- ZrTiS6 [Pm], +5.4% shear strain between [010] and [001]: optB86b-vdW calculated bandgap energy 0.58 eV
- TaSnSe2 [P-6m2]: DFT-LDA calculated bandgap energy 0.00 eV
- Zn8SSe7 [P3m1]: CAM-B3LYP calculated bandgap energy 5.04 eV
- B2PAs [I-42d, tetragonal]: DFT-LDA calculated bandgap energy 1.13 eV
- Zr3Pd4P4 [I-42m, tetragonal]: SCAN calculated bandgap energy 0.00 eV
- TiFeCoGa [F-43m, cubic], at the lattice parameters of TiFeCoAl: TPSS calculated bandgap energy 0.00 eV
- La2YInN [P4/mmm, tetragonal]: r2SCAN meta-GGA calculated bandgap energy 0.00 eV
- Mo3S3Se2Te [P3m1, trigonal]: TASK calculated bandgap energy 0.00 eV
- CaZn3Al [I4mm, tetragonal], at the lattice parameters of SrZn3Al: optB88-vdW calculated bandgap energy 0.00 eV
- Hf3N4 [C2/m, monoclinic], -2.25% biaxial strain parallel to (001), zero out-of-plane strain: GGA-PBEsol calculated bandgap energy 0.71 eV [expt.: unstrained Hf3N4 (cubic Th3P4 type, I-43d): band gap 1.8 eV (nearly direct; spectroscopy combined with theory, soft X-ray spectroscopy)]
- La2AlSi [Pmc21]: HSEsol+SOC calculated bandgap energy 0.00 eV
- NbZr2 [P6/mmm, hexagonal], at the lattice parameters of HfZr2: SOGGA calculated bandgap energy 0.00 eV
- KZn2BO3Br2 [R32, rhombohedral]: HSE06 hybrid DFT calculated bandgap energy 5.35 eV [expt.: optical gap 5.93 eV (UV absorption)]
- Zr2N2Se [P6_3/mmc, hexagonal], (0001) plane strained biaxially by +1%: HISS calculated bandgap energy 1.57 eV
- Al2AsSb [P-4m2, tetragonal]: LDA (VWN) calculated bandgap energy 0.60 eV
- AgInSn [Cm]: WC calculated bandgap energy 0.00 eV
- Ba2CdB2O6 [C2/m, monoclinic], uniaxial strain ε = +1% along [010]: GW (G0W0@HSE06) calculated bandgap energy 5.90 eV
- MgB2Se3S [Cm, monoclinic]: B3LYP+SOC calculated bandgap energy 2.78 eV
- In6AlAs6P [R3m, rhombohedral]: vdW-DF3-opt2 calculated bandgap energy 0.00 eV
- orthorhombic GeS [Pnma, orthorhombic], +3% shear deformation between [010] and [100]: HSE06 hybrid DFT calculated bandgap energy 1.75 eV [expt.: unstrained GeS (Pnma): band gap 1.6 eV]
- La3MoO6 [R-3, rhombohedral]: HISS (remark: not the ground state) calculated bandgap energy 3.44 eV
- BaPd2Ga [R-3m]: HSE06 hybrid DFT calculated bandgap energy 0.00 eV
- CaBe2PAs [I4mm, tetragonal]: HSE06 hybrid DFT calculated bandgap energy 1.29 eV
- TiWRuC [P-6m2, hexagonal]: r2SCAN meta-GGA calculated bandgap energy 0.00 eV